Crystal  Space group  System  Method  Remark  Result  experimental value
Fe₂BiLaO₆  R3, rhombohedral  spins ferromagnetic  r2SCAN  -  lattice parameter along the a axis 5.604 angstrom; c lattice constant 13.69 angstrom; mass per unit volume 7.430 g/cm3; avg. NN distance r_NN 2.049 angstrom  -
antiperovskite Fe₃MnN  -  -  revPBE  -  density of states within about 0.2 eV of the Fermi energy 1.128 states/eV per atom; spin polarization ratio near the Fermi energy -9.44 %; max. atomic spin moment m_s 3.401 μ_B  -
Tl₃AsSe₃  R3m, rhombohedral  -  PBE  -  calculated E_g^dir 0.736 eV  band gap 1.3 eV
Pd3Au2NiSn2  Pmm2  -  PBEsol  -  formation enthalpy -0.3 eV atom⁻¹  -
Zr₂SrBaO₆  Amm2, orthorhombic  started as Amm2  rigid-ion Morse (force field)  doubtful  atomic volume 15 Å3/atom  -
2H-SiGe  -  -2.4% biaxial strain in the (0001) plane  PBEsol  without LO-TO splitting  highest phonon wavenumber at q = 0 (without LO–TO splitting) 423 cm-1  Si0.5Ge0.5 (diamond-type random alloy, Fd-3m): highest zone-centre phonon 490 cm⁻¹ (film, 300 K, Raman scattering)
Ti₇ZrSi₈  Pmmm, orthorhombic  -  PBEsol  -  atomic volume 15 Å3/atom  -
InAg  P4/mmm, tetragonal  +3.6% biaxial strain in the (001) plane, other dimensions held  r²SCAN+D4  -  calculated band gap 0.0 eV  -
Sn₄C₃Ge  P3m1, trigonal  -  r²SCAN+rVV10  -  calculated band gap 0.0 eV  -
Pd₃PtSi₄  Pm, monoclinic  +1.2% biaxial strain in the (010) plane  r2SCAN  -  density of states within about 0.2 eV of the Fermi energy 0.249 states/eV per atom; E(ε) − E(0) 2.886 meV atom⁻¹; average in-plane stress (tensile positive) 2.417 GPa  -
Sn₄Ge₉Si₃  Cm, monoclinic  -  PBEsol  doubtful: it includes the strain energy of another functional's geometry  formation enthalpy 0.1 eV atom⁻¹  -
CrMoSi₂  P2₁, monoclinic  -2.4% biaxial strain in the (001) plane  PBEsol  -  lattice parameter along the a axis 4.589 angstrom; lattice parameter b 4.608 angstrom; c lattice constant 4.795 angstrom; mass per unit volume 6.686 g/cm3; avg. NN distance r_NN 2.345 angstrom; shortest Si–neighbor distance in the first coordination shell 2.296 angstrom  -
anatase (TiO₂)  -  -2.4% uniaxial strain along [001]  GFN1-xTB (tight binding)  -  E(ε) − E(0) 1.359 meV atom⁻¹; tension-positive uniaxial stress -1.805 GPa  -
PtCoSi₂  P2₁, monoclinic  -  PBE  -  atomic volume 13 Å3/atom  -
matlockite-type BaFBr  P4/nmm  -1.2% uniaxial strain along [110]  TPSS  -  calculated E_g^dir 4.899 eV  unstrained BaFBr (P4/nmm): band gap 8.3 eV (excitation spectrum threshold)
TiSnS2Se2  -  sheet, +4.5% biaxial strain in its plane  r2SCAN  doubtful: it includes the strain energy of another functional's geometry  E(ε) − E(0) 34.70 meV atom⁻¹  -
Sc3AlN4  Cmmm  -  GW (G0W0@PBE)  -  calculated E_g^dir 1.157 eV  -
ScInGaN3  Cm  +1.6% biaxial strain in the (100) plane, other dimensions held  PBEsol  -  E(ε) − E(0) 6.827 meV atom⁻¹; average in-plane stress (tensile positive) 5.348 GPa  -
In3Al2As5  Cm  +0.75% biaxial strain in the (001) plane  PBEsol  -  E(ε) − E(0) 0.921 meV atom⁻¹; average in-plane stress (tensile positive) 0.758 GPa  -
MoWSSe₃  P3m1, trigonal  +3% biaxial strain in the (0001) plane, other dimensions held  PBE+D3(BJ)  -  E(ε) − E(0) 24.50 meV atom⁻¹; average in-plane stress (tensile positive) 6.558 GPa  -
TiZrPb₂O₆  Imm2, orthorhombic  -  PBE  -  calculated E_g^dir 2.834 eV  -
Si5Ge3Sn2  R3m  -1.2% uniaxial strain along [0001]  LDA  -  density of states within about 0.2 eV of the Fermi energy 0.037 states/eV per atom; E(ε) − E(0) 1.552 meV atom⁻¹; tension-positive uniaxial stress -1.814 GPa  -
TlLiCl₃  Fm3̄m, cubic  -  r2SCAN  -  mass per unit volume 3.145 g/cm3; avg. NN distance r_NN 2.889 angstrom; lattice parameter along the a axis 11.03 angstrom; ⟨d⟩ from the Li site to its 12 NNs 3.903 angstrom  -
In₄SeS₃  P3̄m1, trigonal  +2% biaxial strain in the (0001) plane, other dimensions held  PBE+D3(BJ)  -  electron effective mass 0.10 m_e  -